1. Zn$_{3}$BPO$_{7}$ (space group Cm): GW (G0W0@r2SCAN) calculated widest gap near the Fermi level 5.914 eV, calculated gap between filled and empty levels 5.914 eV
2. SrCaPb (space group Pnma): r2SCAN+rVV10 calculated widest gap near the Fermi level 0.583 eV, calculated gap between filled and empty levels 0.583 eV
3. HfGe$_{2}$SiO$_{8}$ (space group C2/m), neutral $\mathrm{V_{O}}$ defect (next to 2 Ge and 1 Si), cell size N$_{atoms}$ = 24: r2SCAN50 calculated widest gap near the Fermi level 6.088 eV, calculated gap between filled and empty levels 6.088 eV
4. Sn$_{3}$PtS$_{6}$Se$_{2}$ (space group P3m1), neutral $\mathrm{Pt_{S}}$ defect (site 2 of 6), cell size N$_{atoms}$ = 36: rVV10 calculated widest gap near the Fermi level 0.529 eV, calculated gap between filled and empty levels 0.529 eV
5. SiWO$_{5}$ (space group C2/c), $\mathrm{Sb_{Si}}$ defect, sublattice concentration 1/4: HISS calculated widest gap near the Fermi level 3.593 eV, calculated gap between filled and empty levels 0.816 eV, net spin moment of the cell 1 μB, largest spin moment on one atom 0.123 μB
6. In5AlAs6 (space group C2), Zn substituting for Al, 1 in 4: HSE06 hybrid DFT calculated widest gap near the Fermi level 0.667 eV, calculated gap between filled and empty levels 0.000 eV
7. Ga7AlAs2Sb6 (space group Cm), neutral Ga vacancy (site 4 of 5), 32-atom cell: HSE06 hybrid DFT calculated widest gap near the Fermi level 0.427 eV, calculated gap between filled and empty levels 0.000 eV
8. Mg2ZrO4 (space group C2/m), neutral Mg vacancy, 42-atom cell: HSE06 hybrid DFT calculated widest gap near the Fermi level 3.397 eV, calculated gap between filled and empty levels 1.993 eV, net spin moment of the cell 2 μB, largest spin moment on one atom 0.670 μB
9. LiCa$_{3}$SbO$_{6}$ (space group R$\bar{3}$c): HSE06 hybrid DFT calculated widest gap near the Fermi level 5.475 eV, calculated gap between filled and empty levels 5.475 eV
10. InGa$_{3}$Sb$_{4}$ (space group P3m1): PBEsol0 calculated widest gap near the Fermi level 1.019 eV, calculated gap between filled and empty levels 1.019 eV [lab value: Ga0.75In0.25Sb (alloy, F-43m): band gap 0.5 eV (polycrystal, 300 K, electrical and optical)]
11. PbMn$_{2}$I$_{6}$ (space group C2/m), neutral $\mathrm{V_{I}}$ defect (next to 1 Mn and 2 Pb), cell size N$_{atoms}$ = 36: HSE06+D3(BJ) calculated widest gap near the Fermi level 1.328 eV, calculated gap between filled and empty levels 1.060 eV, net spin moment of the cell 39 μB, largest spin moment on one atom 4.551 μB
12. Cd$_{3}$Zn$_{2}$Se$_{2}$Te$_{3}$ (space group Cm), $\mathrm{Au_{Cd}}$ defect (next to 4 Se), sublattice concentration 1/9: DFT (PBEsol) calculated widest gap near the Fermi level 0.394 eV, calculated gap between filled and empty levels 0.000 eV
13. LiFeO$_{3}$ (space group R$\bar{3}$): r2SCAN meta-GGA calculated widest gap near the Fermi level 1.530 eV, calculated gap between filled and empty levels 1.530 eV
14. GaBNP, neutral $\mathrm{V_{N}}$ defect in a sheet, cell size N$_{atoms}$ = 32: HISS calculated widest gap near the Fermi level 1.543 eV, calculated gap between filled and empty levels 1.143 eV, net spin moment of the cell 1 μB, largest spin moment on one atom 0.363 μB
15. In$_{6}$GaAlN$_{8}$ (space group Pm), neutral $\mathrm{V_{N}}$ defect (site 8 of 8), cell size N$_{atoms}$ = 32: DD-PBE0 (remark: doubtful: the moment doesn't fit the electron count, so bands are partly filled on this k-mesh) calculated widest gap near the Fermi level 1.248 eV, calculated gap between filled and empty levels 0.000 eV, net spin moment of the cell 0.750 μB, largest spin moment on one atom 0.040 μB
16. trirutile magnesium tantalate: revPBE0 calculated widest gap near the Fermi level 5.206 eV, calculated gap between filled and empty levels 5.206 eV [lab value: band gap 4.28 eV (absorption edge in optical transmission)]